Computed values

With PBEsol, we obtain for Rb2NaAlH6 (space group Fm-3m) a mean electronic relative permittivity of 3.496, a long-wavelength refractive index (mean over directions) of 1.870 and a birefringence (extraordinary less ordinary index) of 0.000.
With PBEsol, we obtain for Sr2Ca4TeSe5 (space group C2) a mean electronic relative permittivity of 5.889 and a long-wavelength refractive index (mean over directions) of 2.427.
Calculations on NaYOsH6 (space group F-43m) (at 8 GPa) with LDA yield a mean electronic relative permittivity of 5.614, a long-wavelength refractive index (mean over directions) of 2.369 and a birefringence (extraordinary less ordinary index) of 0.000.
With r2SCAN, we obtain for tetragonal perovskite strontium tin oxide a mean electronic relative permittivity of 3.958, a long-wavelength refractive index (mean over directions) of 1.990 and a birefringence (extraordinary less ordinary index) of 0.017.
Calculations on Mg4S3O5 (space group R3) with PBEsol yield a mean electronic relative permittivity of 4.786, a long-wavelength refractive index (mean over directions) of 2.188 and a birefringence (extraordinary less ordinary index) of 0.000.
Calculations on Mg2BiPO6 (space group Cmcm) with PBEsol yield a mean electronic relative permittivity of 3.552 and a long-wavelength refractive index (mean over directions) of 1.885.
Calculations on K2BeGeTe4 (space group I-4) (+3% biaxial strain in the (001) plane, other dimensions held) with SOGGA11 yield a mean electronic relative permittivity of 6.710 and a long-wavelength refractive index (mean over directions) of 2.590.
Calculations on dialuminum trisulfide (space group Cc) with r²SCAN+D3(BJ) yield a mean electronic relative permittivity of 4.518 and a long-wavelength refractive index (mean over directions) of 2.126.
Calculations on scheelite LuNbO4 (space group I41/a) with N12 yield a mean electronic relative permittivity of 4.716, a long-wavelength refractive index (mean over directions) of 2.172 and a birefringence (extraordinary less ordinary index) of -0.078.
In experiments on Ge3N4 (Fd-3m) at ambient pressure, the refractive index is 2.4 (Brillouin scattering combined with laser ultrasonics). Calculations on gamma-trigermanium tetranitride (at 5 GPa) with LDA yield a mean electronic relative permittivity of 6.715, a long-wavelength refractive index (mean over directions) of 2.591 and a birefringence (extraordinary less ordinary index) of 0.000.
With PBEsol, we obtain for Na2Mg2SbP (space group P4/nmm) (2 + 2 superlattice) (remark: doubtful) a mean electronic relative permittivity of 8.336, a mean lattice thermal conductivity at 300 K of 1.439 W/(m K), a lattice thermal conductivity across the c axis at 300 K of 1.788 W/(m K), a lattice thermal conductivity along the c axis at 300 K of 0.740 W/(m K), a mean lattice thermal conductivity at 300 K with a single isotope of each element of 1.479 W/(m K) and a long-wavelength refractive index (mean over directions) of 2.887.
In experiments on CaSiO3 (C2/c), the refractive index is 1.615 (α, pseudowollastonite). Calculations on two-layer pseudowollastonite (monocalcium silicate) (space group C2/c) with r²SCAN+D3(BJ)-ATM yield a mean electronic relative permittivity of 2.717 and a long-wavelength refractive index (mean over directions) of 1.648.
With AM05, we obtain for CsRbK2Zn2O4 (space group Amm2) a mean electronic relative permittivity of 2.949 and a long-wavelength refractive index (mean over directions) of 1.717.
With PBEsol, we obtain for RbKNaP (space group F-43m) (remark: doubtful) a mean electronic relative permittivity of 7.054 and a long-wavelength refractive index (mean over directions) of 2.656.
With r2SCAN, we obtain for Rb2HgBr3Cl (space group Cm) a mean electronic relative permittivity of 3.130 and a long-wavelength refractive index (mean over directions) of 1.769.
Calculations on ordered KLiTe0.75Se0.25 (space group Pm) with PBEsol yield a mean electronic relative permittivity of 4.712 and a long-wavelength refractive index (mean over directions) of 2.171.